First-principles data

* Cu2GaMnSe4 (Fmm2): DFT-PBEsol average volume per atom 21 Å^3/atom
* MnCo₂Pt₄Ni (P2/m, No. 10): PET-OMat-S (machine-learned potential) average volume per atom 13 Å^3/atom
* Cs₂KYBr₆ (Fm3̄m, No. 225), biaxially strained by +3.6% in the (001) plane: DFT-r2SCAN average volume per atom 43 Å^3/atom
* scheelite-type LuVO₄ (I4₁/a, No. 88): DFT-HSE06 average volume per atom 11 Å^3/atom; vs experiment: LuVO4 (I41/amd): volume = 12.80 Å³/atom (298 K, diffraction)
* HfSn₂SSe₅ (P3m1, No. 156), +1.5% [11̄00] uniaxial strain: PET-OMat-S+D3(BJ) (machine-learned potential) average volume per atom 25 Å^3/atom
* Pu (Fddd): DFT-HSE06 average volume per atom 17 Å^3/atom; vs experiment: Pu (P21/m): volume = 20.04 Å³/atom (diffraction)
* CaAg₆Sb₂ (P4/mmm, No. 123): MACE-MPA-0 (machine-learned potential) average volume per atom 22 Å^3/atom
* beta-WO₃ (Pbcn, No. 60): PET-OMat-S (machine-learned potential) (remark: doubtful) average volume per atom 14 Å^3/atom; vs experiment: WO3 (P21/c): volume = 13.24 Å³/atom (diffraction)